DFT results

Lu2N (space group R-3m), on the lattice of Y2N
functional: r²SCAN+D3(BJ)
D(E) averaged from about 0.2 eV below to about 0.2 eV above E_F: 0.764 states/eV per atom

B19 NbPt, -0.8% [001] uniaxial strain
functional: PBEsol
remark: without LO-TO splitting
maximum zone-center phonon frequency (no LO-TO splitting): 219 cm^-1

KPN2 (space group #227), keeping the RbPN2 lattice
functional: MN12-SX
calculated energy band gap: 3.61 eV

In8PAs3Sb4 (space group #160)
functional: PET-MAD-S 1.6 (machine-learned potential)
remark: without LO-TO splitting
maximum zone-center phonon frequency (no LO-TO splitting): 311 cm^-1

RbNa4CuO2Se (space group #123)
functional: HSE12
calculated direct gap E_g,dir: 2.950 eV
directionally averaged hole effective mass (harmonic mean): 0.720 m0
G_VRH: 16.30 GPa
Young's modulus (Voigt–Reuss–Hill average): 42.26 GPa
elastic stiffness c11: 57.50 GPa
elastic stiffness c12: 24.05 GPa

Ba2MgS2Cl2 (space group #139)
functional: r²SCAN0
cell volume per atom: 27.6 A^3/atom

BaAsF (space group #63), under biaxial strain of +2% in the (001) plane, other dimensions fixed
functional: HSE06
remark: doubtful
D(E) averaged from about 0.2 eV below to about 0.2 eV above E_F: 0.162 states/eV per atom

Mg2Zn2S3Se (space group #6), -0.8% [010] uniaxial strain
functional: GLLB-SC
calculated energy band gap: 3.94 eV

InMnGaF6 (space group #149)
functional: PET-OMat-S (machine-learned potential)
softest optical mode frequency at q = 0 (negative if unstable): 54.27 cm^-1

AlNO4 (space group #4)
functional: HSE06
cell volume per atom: 11.2 A^3/atom

WGe (space group P213)
functional: PBEsol
calculated energy band gap: 0.00 eV

Ti2TaAl3 (space group #65)
functional: r2SCAN
mass per unit volume: 6.127 g/cm³
mean distance to the closest neighbouring atom: 2.809 Å
lattice parameter a: 3.989 Å
lattice constant b: 11.93 Å
c: 4.074 Å
average Ta-site bond length (12 nearest neighbors): 2.838 Å

Ga3BP4 (space group #115), under biaxial strain of +2.25% in the (001) plane, other dimensions fixed
functional: GFN1-xTB (tight binding)
softest optical mode frequency at q = 0 (negative if unstable): 73.24 cm^-1

PtSeBr2 (space group #11)
functional: r²SCAN+rVV10
mass per unit volume: 7.023 g/cm³
mean distance to the closest neighbouring atom: 2.457 Å
lattice parameter a: 7.519 Å
lattice constant b: 3.623 Å
c: 7.711 Å
β (conventional cell): 102.4 degrees

Li2CdIn (space group #216)
functional: r2SCAN
dimensionless electron–phonon coupling λ_el-ph: 0.358
electron mean free path at 300 K: 16.06 nm

MgZnHg2S4 (space group Cm)
functional: HISS
calculated energy band gap: 2.04 eV

RbKAgSb (space group #40)
functional: r2SCAN
cell volume per atom: 36.2 A^3/atom

Mg3HgZn2Te6 (space group #156)
functional: HSE06
formation energy per atom: -0.75 eV per atom

SnGe (space group #53), +1% [010] uniaxial strain
functional: MS-B86bl
calculated energy band gap: 0.00 eV

Hf2CSb (space group #166), keeping the Ti2CSb lattice
functional: HSE06
calculated energy band gap: 0.00 eV

Ca2La4Sn2CN (space group #139)
functional: HISS
cell volume per atom: 26.5 A^3/atom

Sc2IrPd (space group #123)
functional: rev-vdW-DF2
cell volume per atom: 17.1 A^3/atom

HfTiSi2O8 (space group #21), ε = -2.25% along [010], all other strain components zero
functional: PBEsol
ΔE vs. the undeformed cell: 5.378 meV per atom
uniaxial tensile stress (negative in compression): -7.260 GPa

TaWMo4 (space group #65), (010) in-plane biaxial strain of -3%
functional: LDA
D(E) averaged from about 0.2 eV below to about 0.2 eV above E_F: 0.487 states/eV per atom

hexagonal lanthanum(III) oxide
functional: PET-MAD-S 1.6+D3(BJ) (machine-learned potential)
cell volume per atom: 16.1 A^3/atom
measured: La2O3 (Ia-3): volume = 18.62 Å³/atom (diffraction)

HfRuNiAl (space group #216)
functional: mBEEF
D(E) averaged from about 0.2 eV below to about 0.2 eV above E_F: 0.624 states/eV per atom
average electron speed at the Fermi level: 4.169 10⁵ m/s

Zr2HfC2N (space group #164)
functional: PET-OMAD-S (machine-learned potential)
softest optical mode frequency at q = 0 (negative if unstable): 137.3 cm^-1

PdAlO2 (space group #194), keeping the PdGaO2 lattice
functional: MS2
D(E) averaged from about 0.2 eV below to about 0.2 eV above E_F: 0.117 states/eV per atom

RbFeIrAs2 (space group #119)
functional: PET-OMat-S (machine-learned potential)
cell volume per atom: 22.3 A^3/atom

BaAgN2 (space group #123), keeping the BaAgO2 lattice
functional: LAK
D(E) averaged from about 0.2 eV below to about 0.2 eV above E_F: 1.173 states/eV per atom
average electron speed at the Fermi level: 2.923 10⁵ m/s

PtPO2F6 (space group #65)
functional: HSE06+D3(BJ)
softest optical mode frequency at q = 0 (negative if unstable): -735.2 cm^-1

Ba2Sn3O8 (space group #12), (001) in-plane biaxial strain of -1.5%
functional: HSE06
calculated direct gap E_g,dir: 4.527 eV
ΔE vs. the undeformed cell: 3.183 meV per atom
mean biaxial stress (tension positive): -2.137 GPa